Task: estimate the r²SCAN+rVV10 result for PSb2Te4 in R-3m (remark: without LO-TO splitting).
Answer: highest-frequency Γ mode without LO–TO splitting 196 1/cm

Q: What does MACE-MPA-0 (machine-learned potential) give for hexagonal Cu10AlCo in P-62m, No. 189?
A: The compression modulus is 134 GPa.

Q: What does r2SCAN meta-GGA give for tetragonal Co3CuAl4 in P4/mmm, No. 123 (-1.2% uniaxial strain along [100])?
A: The cell length c is 11.73 angstrom, the crystallographic density D_x is 6.246 g cm⁻³, the avg. NN distance r_NN is 2.454 angstrom, the shortest bond length from Cu to its first coordination sphere is 2.552 angstrom, the maximum distance from Cu to its first-shell neighbors is 3.013 angstrom and the average lateral strain is 0.362 %.

Q: What does r2SCAN meta-GGA give for cubic IrAu3 in Pm-3m, No. 221?
A: The average DOS within approximately ±0.2 eV of the Fermi level is 0.691 states/eV per atom, the average Fermi velocity is 3.981 10⁵ m/s, the G_VRH is 16.68 GPa, the aggregate Young's modulus Y (VRH) is 48.65 GPa, the elastic stiffness c11 is 203.2 GPa and the elastic stiffness c12 is 192.9 GPa.

Task: estimate the SCAN+rVV10 result for hexagonal Sr9Te2SeC9 in P-62m, No. 189 (on the lattice of Ca9Te2SeC9).
Answer: conduction-band effective mass 1.24 mₑ

Task: estimate the r2SCAN meta-GGA result for tetragonal YGaSnSi in P4/mmm, No. 123 (+3% biaxial strain in the (110) plane, other dimensions held).
Answer: avg. NN distance r_NN 2.917 angstrom, shortest bond length from Sn to its first coordination sphere 3.049 angstrom and maximum distance from Sn to its first-shell neighbors 3.652 angstrom

Q: What does HSE06 hybrid DFT give for fergusonite LaNbO4 in C2/c (remark: doubtful: the cell's symmetry or starting geometry may have kept it from a lower structure)?
A: The calculated energy band gap is 5.88 eV.
In the lab, it shows a band gap of 4.35 eV (monoclinic fergusonite, powder, UV-vis diffuse reflectance).

Q: What does rSCAN give for tetragonal HfNb3N2 in P4mm, No. 99?
A: The average DOS within approximately ±0.2 eV of the Fermi level is 0.635 states/eV per atom.

Task: estimate the DFT (PBEsol) result for rhombohedral Rb2K2MgP2 in R-3m, No. 166 (on the lattice of Rb2K2CdP2).
Answer: compression modulus 16 GPa

Task: estimate the PBEsol+DMFT result for monoclinic V2Co3Pt in C2, No. 5.
Answer: maximum long-time d-shell magnetic moment in the paramagnetic phase 0.397 μ_B, largest unscreened (instantaneous) d-shell local moment 1.872 μ_B and quasiparticle mass renormalization 1.573

Q: What does HSE06 hybrid DFT give for monoclinic Cs2Hg2Br2I3Cl in Pm, No. 6 (-1.6% uniaxial strain along [001]) (remark: doubtful: it relaxed to a cell whose proportions differ from the given one's by over 8%)?
A: The calculated E_g (direct) is 3.432 eV, the directionally averaged hole effective mass (harmonic mean) is 1.864 mₑ, the strain energy E_s is 0.173 meV atom⁻¹ and the axial stress under uniaxial loading (tensile positive) is -0.052 GPa.

Task: estimate the PET-OMat-S (machine-learned potential) result for tetragonal RbNa2TcO4 in I-4, No. 82.
Answer: lowest optical-branch frequency at the BZ center (negative for an imaginary mode) 95.36 1/cm

Q: What does HSE06 hybrid DFT give for TeO2 in Ima2 (+1.5% shear strain between [001] and [100])?
A: The calculated E_g (direct) is 4.005 eV.
In experiments on unstrained TeO2 (alpha-TeO2 (paratellurite), P41212), the smallest direct gap is 3.79 eV (powder, diffuse reflectance spectroscopy).

Task: estimate the PET-MAD-S 1.6 (machine-learned potential) result for Ba4SnF10 in I4/m.
Answer: G_VRH 25.87 GPa, aggregate Young's modulus Y (VRH) 68.46 GPa, elastic stiffness c11 98.51 GPa, elastic stiffness c12 46.71 GPa, elastic stiffness c13 48.10 GPa and elastic stiffness c33 98.26 GPa

Task: estimate the rev-vdW-DF2 result for ZrS3 in Cmcm (+1% uniaxial strain along [001]).
Answer: conduction-band effective mass 0.78 mₑ

Task: estimate the r2SCAN meta-GGA result for RaP2O6 in P-31m.
Answer: E_f -2.47 eV atom⁻¹